H-phase AlTi2N was studied in PET-OMAD-S (machine-learned potential), where its V/N equals 12.9 Å3/atom.

Within BLYP, rock-salt ScSb (space group Fm-3m) (at 3 GPa) is found to have a V/N of 25.7 Å3/atom. Experimentally, ScSb (Fm-3m) at ambient pressure has a volume of 25.14 Å³/atom (diffraction).

Within DFT-LDA, CdKSb (space group P4/nmm) is found to have a V/N of 29.5 Å3/atom.

Within PW91, L12 Al3Sc (space group Pm-3m) is found to have a V/N of 17.3 Å3/atom.

Within GGA-PBEsol, alpha-KHF2 (space group I4/mcm) (at 4 GPa) is found to have a V/N of 12.0 Å3/atom. As measured, KHF2 (I4/mcm) at ambient pressure has a volume of 13.68 Å³/atom (diffraction).

Within SevenNet-l3i5 (machine-learned potential), bcc Cr is found to have a V/N of 11.6 Å3/atom. Experimentally, Cr (Im-3m) has a volume of 11.99 Å³/atom (diffraction).

Within PET-MAD-S 1.6 (machine-learned potential), HgInO2 (space group P63/mmc) is found to have a V/N of 15.7 Å3/atom.

Within r²SCAN, rock-salt NbC (space group Fm-3m) (-0.8% biaxial strain in the (001) plane) is found to have a V/N of 11.1 Å3/atom. When unstrained NbC (Fm-3m) is measured, the volume is 11.16 Å³/atom (diffraction).

Within EAM (force field), Ti (space group Fm-3m) is found to have a V/N of 17.9 Å3/atom. In the lab, Ti (P63/mmc) shows a volume of 17.66 Å³/atom (diffraction).

Within CHGNet 0.3.0 (machine-learned potential), WC-type NbN (-2% uniaxial deformation along [11-20]) is found to have a V/N of 11.1 Å3/atom. Experiment gives unstrained NbN (P-6m2) a volume of 10.44 Å³/atom (diffraction).

zinc-blende AlP (space group F-43m) (+1.6% biaxial strain in the (110) plane) was studied in GFN1-xTB (tight binding), where its V/N equals 22.0 Å3/atom.

Within r²SCAN, tetragonal Pt2Si (at 2.5 GPa) is found to have a V/N of 15.3 Å3/atom. In experiments on Pt2Si (I4/mmm) at ambient pressure, the volume is 15.49 Å³/atom (diffraction).

CsCl-type RuSi (-1.5% uniaxial deformation along [110]) was studied in GGA-PBEsol, where its V/N equals 12.3 Å3/atom.

CsCl-type MgY was studied in GGA-PBEsol, where its V/N equals 26.5 Å3/atom. Measurements on it find a volume of 27.37 Å³/atom (diffraction).

Within r²SCAN, LaMg2 (space group Fd-3m) is found to have a V/N of 28.3 Å3/atom. Experiment gives it a volume of 28.27 Å³/atom (diffraction).

WC-type ZrTe (-1.2% uniaxial deformation along [0001]) was studied in GGA-PBE, where its V/N equals 24.1 Å3/atom. Experiment gives unstrained ZrTe (P-6m2) a volume of 23.68 Å³/atom (diffraction).